Calculated properties

Compound, Space group, System, Functional, Remark, Result, experiment
Mg2O4Si, "C2/m, No. 12", -, mTASK, -, electron band mass 0.40 m0, -
C6H14Cl2N2O2Zn, "P-1, No. 2", under 3 GPa pressure, rVV10, -, calculated density 1.925 g/cm^3; average nearest-neighbor distance ⟨dNN⟩ 1.223 Å; min. Zn–1NN distance 2.041 Å; longest Zn–X distance (X = first-shell neighbor) 2.247 Å; dilatation ΔV/V -13.43 %, -
Cd5MgTe6, "P3m1, No. 156", in the unit cell of MgZn5Te6, r²SCAN, -, computed E_gap 1.94 eV, -
Au3NaTe4Zr, "P-42m, No. 111", (100)-plane biaxial strain: -1.2%, LDA, -, computed min. direct gap 0.687 eV, -
Zr2VS4Te2, Cm, +3% shear strain between [010] and [001], HSE06+D3(BJ), -, max. atomic spin moment ms 1.809 Bohr magnetons, -
LaNd2SnO, P4/mmm, +2% biaxial strain in the (001) plane, GGA-PBEsol, -, mean biaxial stress (tension positive) 2.783 GPa, -
Cu2S4VZn, "I-4, No. 82", in the unit cell of Cu2ZnSnS4, GGA-PBEsol, -, magnetic moment per atom 0.12 Bohr magnetons per atom, -
Mn3Sn, P63/mmc, -, HSE06, -, magnetic moment per atom 2.64 Bohr magnetons per atom, -
C2H8ClN5O, "P-1, No. 2", -, r2SCAN+D3(BJ), doubtful, hole effective mass (harmonic mean over directions) 3.769 m0, -
AlCoFe, "I4mm, No. 107", -, GGA-PBEsol, -, "density of states N(E) averaged over approximately EF ± 0.2 eV 0.653 states/eV per atom; mean carrier speed at the Fermi energy 3.121 10⁵ m/s; near-EF spin polarization -33.57 %; max. atomic spin moment ms 2.054 Bohr magnetons; magnetocrystalline anisotropy energy E_MCA (positive favors an easy axis) 0.098 meV atom⁻¹; MCA energy density (+ easy axis, − easy plane) 1.372 MJ/m³", -
Mo2Si, "P-62m, No. 189", in the unit cell of Fe2Si, r²SCAN, -, reflectivity at 589 nm 57.77 %; refractive index n (λ = 589 nm) 5.182; extinction coefficient k at 589 nm 3.296; refractive index n (λ = 193 nm) 1.716; extinction coefficient k at 193 nm 2.951, -
AsMnOSc, "P4/nmm, No. 129", moments alternating up-down-up-down, r²SCAN, -, max. atomic spin moment ms 3.399 Bohr magnetons, -
RbCrS2O8, P-3, on the lattice of KCrS2O8, r²SCAN, -, magnetic moment per atom 0.25 Bohr magnetons per atom, "unstrained RbCrS2O8 (P-3): saturation moment per atom = 0.25 μB (powder, 1.8 K, magnetisation against field)"
Ni2PtSi4, "R-3m, No. 166", -, HSE06, -, min. optical phonon freq. at Γ (imag. as negative) 72.55 1/cm, -
Ni2B, I4/mcm, -, r²SCAN, -, density of states N(E) averaged over approximately EF ± 0.2 eV 0.580 states/eV per atom, -
FeInSc2, "P4/mmm, No. 123", -, LDA, -, reflectivity at 589 nm 48.27 %; refractive index n (λ = 589 nm) 3.510; extinction coefficient k at 589 nm 2.607; refractive index n (λ = 193 nm) 1.108; extinction coefficient k at 193 nm 1.692, -